| Crystal | Symmetry | Case | Functional | Remark | Result | expt. |
|---|---|---|---|---|---|---|
| rhombohedral C2 Li1 O6 P1 | R32 | - | PBE | - | crystal density 2.557 g/cc; average nearest-neighbor distance 1.474 Å; lattice parameter a 4.648 Å; unit-cell parameter c 16.44 Å; mean P-site bond distance (CN = 6) 2.100 Å | - |
| rhombohedral F3 In1 | R-3c | at a pressure of 15 GPa | HSE06@PBE | - | calculated bandgap 6.59 eV | F3 In1 (R-3c) at ambient pressure: band gap 8.2 eV |
| hexagonal Ba1 I2 P1 Sc1 | P-6m2 | at a pressure of 6 GPa | PBE | - | directional harmonic mean hole mass ⟨1/m_h*⟩⁻¹ 0.192 m0 | - |
| trigonal Ga2 In6 S3 Se5 | P3m1 | ε_[1-100] = +1.5%, uniaxial | PBE+D3(BJ) | - | mean strain normal to the load axis -0.401 % | - |
| orthorhombic Nb2 O8 Ti1 Zr1 | Pmm2 | - | PBEsol | - | highest spin magnetic moment among all atomic sites 0.634 Bohr magnetons | - |
| orthorhombic Mn1 Te1 | Cmcm | ε_[010] = -2.4%, uniaxial | PBEsol | - | volume per atom 20.7 Å^3/atom | unstrained Mn1 Te1 (P63/mmc): volume 25.20 Å³/atom (diffraction) |
| lautite (CuAsS) | - | +0.75% equibiaxial strain in (001) | vdW-DF-cx | - | calculated bandgap 0.00 eV | - |
| orthorhombic Ag1 Au2 Sn1 | Pmm2 | ε_[010] = +3.6%, uniaxial | r2SCAN | doubtful | unit-cell parameter c 5.227 Å | - |